Computed values

LiMg [No. 221], on the lattice of MgAg by PET-OMAD-S (machine-learned potential) → polycrystalline shear modulus in the Voigt-Reuss-Hill approximation 20.86 GPa, VRH Young's modulus 52.82 GPa, elastic stiffness constant C11 50.86 GPa, elastic stiffness constant C12 31.09 GPa, elastic stiffness constant C44 34.20 GPa, νH 0.266
Zn4ZrSrSb4 [No. 10] by PET-OMat-S (machine-learned potential) → polycrystalline shear modulus in the Voigt-Reuss-Hill approximation 13.22 GPa, VRH Young's modulus 36.44 GPa, νH 0.378, longitudinal acoustic velocity (polycrystalline average) 3.342 km/s, polycrystalline transverse sound velocity 1.480 km/s, Debye temperature (elastic) 168.9 K
InCu2ScO4 [No. 164] by MACE-MPA-0 (machine-learned potential) → polycrystalline shear modulus in the Voigt-Reuss-Hill approximation 36.15 GPa, VRH Young's modulus 98.79 GPa, elastic stiffness constant C11 175.5 GPa, elastic stiffness constant C12 71.12 GPa, elastic stiffness constant C13 86.01 GPa, elastic stiffness constant C33 316.1 GPa
ordered PdNiGe0.5Si0.5 [No. 174] by SevenNet-l3i5 (machine-learned potential) → polycrystalline shear modulus in the Voigt-Reuss-Hill approximation 40.39 GPa, VRH Young's modulus 112.5 GPa, elastic stiffness constant C11 222.1 GPa, elastic stiffness constant C12 147.6 GPa, elastic stiffness constant C13 156.2 GPa, elastic stiffness constant C33 205.7 GPa
Mo5WNb [No. 42] by PET-OMAD-S (machine-learned potential) → polycrystalline shear modulus in the Voigt-Reuss-Hill approximation 89.17 GPa, VRH Young's modulus 238.7 GPa, νH 0.339, longitudinal acoustic velocity (polycrystalline average) 5.649 km/s, polycrystalline transverse sound velocity 2.790 km/s, Debye temperature (elastic) 372.6 K
ZrSiO4 [No. 65] by SevenNet-l3i5 (machine-learned potential) → polycrystalline shear modulus in the Voigt-Reuss-Hill approximation 120.2 GPa, VRH Young's modulus 310.2 GPa, νH 0.290, longitudinal acoustic velocity (polycrystalline average) 9.246 km/s, polycrystalline transverse sound velocity 5.025 km/s, Debye temperature (elastic) 758.4 K [experiment: ZrSiO4 (I41/amd): Debye temperature 718 K (single crystal, from elastic constants, mean sound speed from measured single-crystal elastic constants); ZrSiO4 (phase not stated): shear modulus 109 GPa (isotropic average); ZrSiO4 (zircon, I41/amd): Young's modulus 210 GPa, Poisson's ratio 0.25 (298 K), transverse speed of sound 4.828 km/s (single crystal, 298 K, Hill average from single-crystal elastic constants, ultrasonic pulse); ZrSiO4 (zircon, metamict): longitudinal speed of sound 8.308 km/s (single crystal, 298 K, metamict (radiation-damaged), Hill average from single-crystal elastic constants, ultrasonic pulse)]
zinc-blende ZnSe [No. 216] by r²SCAN → polycrystalline shear modulus in the Voigt-Reuss-Hill approximation 29.13 GPa, VRH Young's modulus 75.99 GPa, elastic stiffness constant C11 90.70 GPa, elastic stiffness constant C12 51.67 GPa, elastic stiffness constant C44 38.11 GPa [experiment: shear modulus 29.1 GPa, Young's modulus 71 GPa (polycrystal), C11 81 GPa (cubic ZnS structure), C12 50.6 GPa (298 K), C44 44 GPa (cubic, 293 K)]
Fe2BiScO6 [No. 146] by MACE-MPA-0 (machine-learned potential) (remark: not the ground state) → polycrystalline shear modulus in the Voigt-Reuss-Hill approximation 54.26 GPa, VRH Young's modulus 143.1 GPa, elastic stiffness constant C11 238.1 GPa, elastic stiffness constant C12 123.3 GPa, elastic stiffness constant C13 80.87 GPa, elastic stiffness constant C33 171.0 GPa